LiC (#71), ε_biax = -2.4% in the (001) plane
functional: GGA-PBEsol
lattice constant a: 3.487 Å
lattice constant b: 4.692 Å
lattice constant c: 5.356 Å
density: 1.436 g/cm³
mean distance to the nearest neighbour: 1.699 Å
shortest distance from C to its first shell of neighbours: 1.256 Å
experiment: LiC (Immm): a = 3.656, b = 4.834, c = 5.442 Å (single crystal, powder X-ray diffraction, on the paper's own axes); unstrained LiC (orthorhombic, Immm): density 1.3 g/cm³

wurtzite SiGe (P63mc)
functional: MACE-MPA-0 (machine-learned potential)
shear modulus (Hill average): 46.44 GPa
Young's modulus (Hill average): 116.0 GPa
energy relative to the Cm structure: 14.87 meV/atom

Al2PSb (R3m)
functional: GGA-PBE
volume: 25.3 Å³/atom

MoRuN2 (Cmc21), -1% biaxial strain in the (001) plane
functional: GGA-PBE
lattice constant a: 5.632 Å
lattice constant b: 9.658 Å
lattice constant c: 5.854 Å
density: 9.389 g/cm³
mean distance to the nearest neighbour: 2.053 Å
shortest distance from Mo to its first shell of neighbours: 2.059 Å

SnPt3S2Se6, two-dimensional structure
functional: RPBE
calculated smallest direct gap: 1.208 eV

Si2CGe (P-4m2)
functional: GGA-PBEsol
remark: without LO-TO splitting
top optical phonon: 623 cm-1

Ag4ClI3 (#8), at 0.5 GPa
functional: HSE06@PBE
calculated band gap: 2.26 eV

Nd2Co3Sb4 (#72)
functional: GGA-PBE
energy of formation: -0.54 eV/atom

Li2CaGeO4 (#121)
functional: GGA-PBEsol
volume: 10.8 Å³/atom
experiment: volume 10.89 Å³/atom (diffraction)

Y2GaAlO6 (#146)
functional: HSE
calculated smallest direct gap: 6.364 eV

PdAuSn4Sb4 (#21), -1.2% [010] uniaxial strain
functional: GGA-PBEsol
longest distance from Au to its first shell of neighbours: 2.911 Å
mean transverse strain: 0.360 %

YRe2SiC (Cmcm)
functional: SevenNet-l3i5 (machine-learned potential)
energy of formation: -0.49 eV/atom

GeO2 (#15), +1.6% (001) biaxial strain, out-of-plane dimension fixed
functional: GGA-PBE
calculated band gap: 3.30 eV
experiment: unstrained GeO2 (amorphous): optical gap 5.63 eV

CaCo3Si6 (Cmcm)
functional: GGA-PBE
energy of formation: -0.43 eV/atom

In8P3As5 (#6), Pm site ordering, fraction of unlike pairs = 46%
functional: GGA-PBEsol
energy relative to the Amm2 order with 42% unlike pairs: -0.513 meV/atom

fcc Li
functional: GGA-PBEsol
volume: 20.0 Å³/atom
experiment: volume 21.35 Å³/atom (diffraction)